Calculated properties

compound  space group  system  theory  remark  result  measured
Al2Fe3Si3  P-1  Bi substituting for Si (Bi_Si) (11-fold site), site fraction 1/12  PET-OMat-S (machine-learned potential)  -  substitutional energy 3.9 eV  -
ZnMg2O3  P-3m1  -  DFT (LDA)  -  length of lattice vector a 2.960 Å; length of lattice vector c 14.48 Å  -
HfTiSi2  Pmc21  (110) surface, 9.0 Å film  DFT-PBEsol  -  WF 3.5 eV  -
YNbO4  P21  (100) surface, 5.1 Å film  HSE06@PBE  -  computed lowest direct bandgap 4.662 eV  bulk YNbO4 (monoclinic fergusonite, C2/c): band gap = 4.55 eV (powder, UV-vis diffuse reflectance)
W3Mo  Immm  (010) surface, 6.7 Å film  SevenNet-l3i5 (machine-learned potential)  -  γ_surf 2.9 J m-2  -
Mn2Mg3O5  C2/m  neutral vacancy on the O sublattice (V_O) (next to 2 Mg and 4 Mn), 30-atom host supercell  DFT-PBEsol  not the ground state  avg. 1NN radial relaxation around the defect (+ outward, − inward) -0.028 Å; greatest distance moved by any host atom 0.076 Å  -
SnCu4P10  R3m  neutral vacancy on the Cu sublattice (V_Cu) (3-fold site), relative to the pure elements, supercell of 30 atoms  DFT-r2SCAN  -  defect formation energy 1.5 eV  -
NbMn  R-3m  (10-10) surface, 6.0 Å film  revPBE  doubtful: it includes the strain energy of another functional's geometry  γ_surf 2.0 J m-2  -
AlLaCaO4  I4mm  neutral vacancy on the Ca sublattice (V_Ca), relative to the pure elements, supercell of 35 atoms  DFT-PBEsol  doubtful: it includes the strain energy of another functional's geometry  defect formation energy 8.5 eV  -
HfSTe  P3m1  free-standing 2D crystal, 4-layer slab  PBE+D3(BJ)  -  mean nearest-neighbor separation 2.652 Å; thickness between the outermost atoms 22.00 Å; average interlayer distance d 6.254 Å  -
AlBa2As  -  film with its surfaces parallel to the (010) planes, thickness t ≈ 8 Å (ordered-cell indices), In substitution at the outermost Al sites  DFT-PBE  -  DOS near E_F (about ±0.2 eV) 1.024 states/eV per atom  -
zinc-blende boron monophosphide  -  -  DFT-r2SCAN  -  length of lattice vector a 4.538 Å; mass density 2.970 g/cm^3; mean nearest-neighbor separation 1.965 Å; B–neighbour distance averaged over the 4 closest atoms 1.965 Å  a = 4.538 Å (zinc blende, single crystal, 100 K, single-crystal XRD), density = 2.97 g/cm³ (cubic)
RhIrO4  Cmmm  (100) surface, 12.8 Å film  revPBE  doubtful: it includes the strain energy of another functional's geometry  γ_surf 1.4 J m-2  -
NaLiSiH6  F-43m  (110) surface, 7.5 Å film  DFT-r2SCAN  -  γ_surf 0.4 J m-2  -
Zr3Ti3V2C4N4  P2/m  -  MACE-MPA-0 (machine-learned potential)  -  bulk modulus 259 GPa  -
TiMg2GeO6  R3  -  RPBE  doubtful: it includes the strain energy of another functional's geometry  E_mix (ref. MgGeO3 and MgTiO3, both R-3) 23.38 meV per atom  -
Mo2WTa3  Amm2  -  SevenNet-0 (machine-learned potential)  -  volume 17 Å³ per atom  -
alpha-germanium monoselenide  -  free-standing 2D crystal, 1-layer slab  DFT-r2SCAN  -  CBM depth below vacuum 3.3 eV  GeSe (Pnma): electron affinity = 4.27 eV (ionisation energy less the band gap)
ordered InAs0.75P0.25  P-43m  neutral interstitial As (As_i), 32-atom host supercell  WC  doubtful: the moment doesn't fit the electron count, so bands are partly filled on this k-mesh  total magnetic moment per cell 0.853 μB; maximum local spin moment 0.288 μB  -
Al2Ru4NbTi  R-3m  Zn substituting for Al (Zn_Al), doped with 12.5% zinc  DFT (LDA)  -  length of lattice vector a 4.270 Å; length of lattice vector c 20.90 Å; mean distance between the dopant and its 8 nearest neighbours 2.632 Å; relative change in volume per atom -0.092 %  -
ordered Hf0.4Zr0.6S2  -  As substituting for S (As_S) (site 1 of 5) in a sheet, doped with 5% arsenic  r2SCAN+D3(BJ)  doubtful  total magnetic moment per cell 0.333 μB; maximum local spin moment 0.090 μB  -
MoRu(11-20)  R-3m  film 8.3 angstroms in thickness  PET-OMat-S (machine-learned potential)  -  γ_surf 2.5 J m-2  -
Ga4AlBi5  Cm  Si substituting for Ga (site 1 of 2), 1 in 12  DFT-PBEsol  -  DOS near E_F (about ±0.4 eV) 0.134 states/eV per atom  -
nickel monosilicide (NiSi)  Pmmn  (010) face, film 8.2 angstroms in thickness  vdW-DF2  -  WF 4.8 eV  NiSi (Pnma): work function = 4.82 eV
HfSiC2  P3m1  P substituting for C (P_C) (site 3 of 6), doped with 16.7% phosphorus  DFT-PBE  doubtful  total magnetic moment per cell 0.086 μB; maximum local spin moment 0.012 μB  -
In2AlP2As  P3m1  (11-20) surface, 6.2 Å film  rev-vdW-DF2  -  computed energy gap 0.7 eV  -
InSc6N7  Immm  neutral vacancy on the Sc sublattice (V_Sc) (site 3 of 3), relative to the pure elements, supercell of 28 atoms  PET-OMat-S (machine-learned potential)  -  defect formation energy 8.9 eV  -
Ta3HfC4  Pm-3m  neutral vacancy on the Ta sublattice (V_Ta), 32-atom host supercell  DFT-r2SCAN  -  avg. 1NN radial relaxation around the defect (+ outward, − inward) 0.067 Å; greatest distance moved by any host atom 0.088 Å  -
ordered Sr1.5Ca0.5ZnN2  Amm2  -  MACE-MPA-0 (machine-learned potential)  -  E_form -0.6 eV atom⁻¹  -
CaF2-type nickel disilicide  -  -  DFT-PBE  doubtful: it includes the strain energy of another functional's geometry  E_form -0.3 eV atom⁻¹  formation enthalpy = -87.7 kJ/mol, or -0.303 eV/atom
hexagonal tripotassium antimonide  -  -  PET-OMAD-S (machine-learned potential)  -  E_form -0.4 eV atom⁻¹  formation enthalpy = -180 kJ/mol (298 K, thermochemical tables)
GeSi7  P-4m2  neutral O interstitial, under -3% of biaxial strain in the (001) plane, 32-atom cell, Si-rich  LAK  doubtful: it includes the strain energy of another functional's geometry  defect formation energy -2.4 eV  -